When O_{N} (3-fold site) in magnesium silicon nitride (R3m) (1 out of 14) is calculated with DFT (PBE), the cell parameter a is 3.182 Å, the unit-cell parameter c is 15.83 Å, the mean distance between the dopant and its 3 nearest neighbours is 1.894 Å and the per-atom volume change ΔV/V0 is 2.117 %.
We ran rev-vdW-DF2 on the (110) surface of PdAu (Pm-3m) (9.1 Å film) and found that its calculated bandgap is 0.00 eV.
We ran DFT (PBE) on α-LiSiNO and found that its cell parameter a is 5.235 Å, its b is 6.411 Å and its unit-cell parameter c is 4.789 Å. As measured, it has a = 5.199, b = 6.389, c = 4.74 Å (on the paper's own axes).
We ran PET-OMAD-S (machine-learned potential) on Hf4NbN5 (R-3m) and found that its bulk modulus is 255 GPa.
When the (001) surface of moganite (SiO2) (C2/c) (3.4 Å film) is calculated with DFT (PBEsol), the surface energy is 0.86 J m⁻². As measured, SiO2 (phase not stated) has a mean surface energy of 0.2577 J/m² (powder, filler surface in air, sum of dispersion and polar components, gravimetric wetting measurement).
When MgCdZn4O6 (Cm) is calculated with SevenNet-l3i5 (machine-learned potential), the isotropic shear modulus μ (Hill approximation) is 34.80 GPa, the aggregate Young's modulus Y (VRH) is 95.19 GPa, the maximum phonon frequency at Γ (simulation cell) is 551.9 cm-1 and the mixing energy relative to MgZn2O3 and CdZn2O3 in the Cm structure is -0.192 meV per atom.
We ran PET-MAD-S 1.6+D3(BJ) (machine-learned potential) on Bi2Sb2STe2Se3 (Cm) and found that its vt (polycrystal) is 1.625 km/s and its Debye temperature from elastic constants is 174.3 K.
We ran r2SCAN+rVV10 on KWO3 (Pm-3m) and found that its electronic density of states near the Fermi level (within about 0.4 eV) is 0.197 states/eV per atom.
We ran r2SCAN meta-GGA on Hf3S4Se2 (Cm) (remark: doubtful) and found that its electron band mass is 0.55 m₀.
We ran DFT (PBE) on C_{B} (site 2 of 2) in TaZnB4 (Pmmm) (with 12.5% carbon) and found that its electronic density of states near the Fermi level (within about 0.4 eV) is 0.213 states/eV per atom.
We ran DFT (PBE) on CsCl-type nickel monoaluminide (110) (film thickness 8.2 Å) and found that its E_vac − EF is 4.73 eV. In the lab, the (110) surface of NiAl (Pm-3m) shows a work function of 4.81 eV (CsCl structure (B2), (110) face, photoemission low-energy cutoff).
When Fe3Co (010) (Cmmm) (film thickness 4.0 Å) is calculated with DFT-LDA, the electronic density of states near the Fermi level (within about 0.2 eV) is 1.140 states/eV per atom, the spin polarization P close to the Fermi level is -47.81 % and the highest spin moment of any atom is 2.613 μ_B.
We ran HSE06@PBE on a sheet of SnGeSeTe (Pm) (1 layer) (remark: doubtful) and found that its electron affinity (EA) is 3.19 eV.
We ran WC on a (010) film of Ga2Se3 (about 12 Å thick, with Te for the outermost Se) and found that its electron affinity (EA) is 3.86 eV.
We ran r2SCAN+D4 on a freestanding sheet of thallous oxide (R-3m) (layer count 1) and found that its calculated bandgap is 1.23 eV.
When pyrite-type CdS2 (001) (film thickness 6.3 Å) is calculated with DFT (PBEsol), the electron affinity (EA) is 3.97 eV.